Simulation summary

Task: estimate the DFT (PBEsol) result for C<sub>2</sub>CuNa [P4/mmm].
Answer: electron effective mass m* 0.34 m0

Q: What does DFT (r2SCAN) give for AsCl<sub>3</sub>Hg<sub>3</sub> [Pm]?
A: The electron effective mass m* is 0.13 m0.

Task: estimate the HSE06+D3(BJ) result for C2H6I5SeTa [Cmc21].
Answer: electron effective mass m* 1.82 m0

Task: estimate the r2SCAN+D3(BJ) result for sulfur [P-1] (P = 1.5 GPa) (remark: doubtful).
Answer: electron effective mass m* 1.01 m0

Q: What does DFT (PBEsol) give for CsS<sub>3</sub>Si [P-1]?
A: The electron effective mass m* is 0.88 m0.

Q: What does vdW-DF give for C<sub>2</sub>N<sub>2</sub>Se<sub>2</sub>Sn [P-1]?
A: The electron effective mass m* is 1.26 m0.

Q: What does vdW-DF3-opt2 give for AuBr<sub>2</sub>ClK<sub>2</sub>Rb<sub>2</sub> [P2/m]?
A: The electron effective mass m* is 0.71 m0.

Task: estimate the DFT (r2SCAN) result for O<sub>4</sub>Sn<sub>2</sub>Ti [P4<sub>2</sub>/mbc] (+1.5% uniaxial strain parallel to [110]).
Answer: electron effective mass m* 1.31 m0

Task: estimate the HISS result for wurtzite aluminum nitride (shear strain of +3.38% between the [11-20] and [1-100] directions).
Answer: electron effective mass m* 0.33 m0

Q: What does DFT (LDA) give for BeCu<sub>2</sub>S<sub>4</sub>Si [Ama2]?
A: The electron effective mass m* is 0.47 m0.

Task: estimate the r2SCAN+D3(BJ) result for AuPS<sub>2</sub> [Pm].
Answer: electron effective mass m* 0.35 m0

Q: What does revTPSS give for TiSiO4 [I41/a] (+3% uniaxial strain along [110]) (remark: doubtful)?
A: The electron effective mass m* is 3.59 m0.

Task: estimate the r2SCAN+D3(BJ) result for rhombohedral selenium [R-3] (P = 4.5 GPa) (remark: doubtful).
Answer: electron effective mass m* 0.32 m0

Task: estimate the SCAN result for Al<sub>4</sub>As<sub>4</sub>GaSb [I-4m2].
Answer: electron effective mass m* 0.14 m0

Task: estimate the hybrid DFT (HSE06) result for HgTe<sub>3</sub>Zn<sub>2</sub> [P1].
Answer: electron effective mass m* 0.08 m0

Q: What does TASK give for Ba<sub>2</sub>BiNbO<sub>6</sub> [I4/m]?
A: The electron effective mass m* is 0.65 m0.

Task: estimate the hybrid DFT (HSE06) result for K4AuCuAsP [Cm] (at 1 GPa).
Answer: electron effective mass m* 0.37 m0

Task: estimate the DFT (LDA) result for carbon diselenide [P4<sub>2</sub>/mnm] (P = 2 GPa).
Answer: electron effective mass m* 0.52 m0

Q: What does DFT (PBEsol) give for zinc sulfide [P6<sub>3</sub>mc] (P = 10 GPa)?
A: The electron effective mass m* is 0.19 m0.
Measurements on ZnS (F-43m) at ambient pressure find an electron mass of 0.2 m_e (infrared cyclotron resonance in pulsed fields).

Task: estimate the DFT (PBEsol) result for scandium oxide [C2/m].
Answer: electron effective mass m* 2.46 m0

Task: estimate the AM05 result for Mg<sub>4</sub>MnSTe<sub>4</sub> [I-4] (remark: doubtful).
Answer: electron effective mass m* 2.07 m0

Q: What does AM05 give for KCO<sub>2</sub>H [Cmcm] (ε<sub>biax</sub> = -1% in the (100) plane)?
A: The electron effective mass m* is 2.27 m0.

Q: What does mBEEF give for dimorphite (As4S3) [Pnma] (-0.5% biaxial strain in the (001) plane)?
A: The electron effective mass m* is 1.28 m0.

Q: What does DFT (PBEsol) give for rhombohedral BiFeO3 [R3c] (+3.6% shear strain between [1-100] and [11-20])?
A: The electron effective mass m* is 3.89 m0.

Task: estimate the DFT (LDA) result for Cl<sub>2</sub>F<sub>3</sub>ISi [Cmce] (P = 1 GPa).
Answer: electron effective mass m* 1.51 m0

Task: estimate the SCAN result for ferrous pyrophosphate [P2<sub>1</sub>/c] (remark: doubtful).
Answer: electron effective mass m* 8.08 m0

Q: What does r2SCAN+D3(BJ) give for C<sub>16</sub>H<sub>4</sub>Cl<sub>4</sub>N<sub>4</sub> [P-1] (remark: doubtful)?
A: The electron effective mass m* is 4.15 m0.

Task: estimate the rVV10 result for germanium tetrabromide [C2/c] (P = 8 GPa).
Answer: electron effective mass m* 0.94 m0

Task: estimate the DFT (LDA) result for Cd<sub>4</sub>S<sub>5</sub>Zn [I-4m2].
Answer: electron effective mass m* 0.12 m0

Q: What does TPSS give for Al<sub>2</sub>Ga<sub>2</sub>NP<sub>3</sub> [Cm] (+2% (100) biaxial strain, out-of-plane dimension fixed) (remark: doubtful)?
A: The electron effective mass m* is 0.19 m0.

Q: What does SOGGA give for CdClSbSe<sub>2</sub> [C2/m]?
A: The electron effective mass m* is 0.25 m0.

Task: estimate the hybrid DFT (HSE06) result for Sr2MoCdO6 [Fm-3m] (cell parameters taken from Sr2UCdO6).
Answer: electron effective mass m* 1.85 m0